Computed values

Calculations on rock-salt KBr with LAK yield an E_form of -2.0 eV per atom. Experimentally, KBr (Fm-3m) has a formation enthalpy of -393.9 kJ/mol (compiled standard enthalpy).
With vdW-DF3-opt2, we obtain for xenotime ErPO4 an E_form of -3.2 eV per atom. As measured, it has a formation enthalpy of -1985 kJ/mol (powder, 298 K, oxide-melt drop solution calorimetry).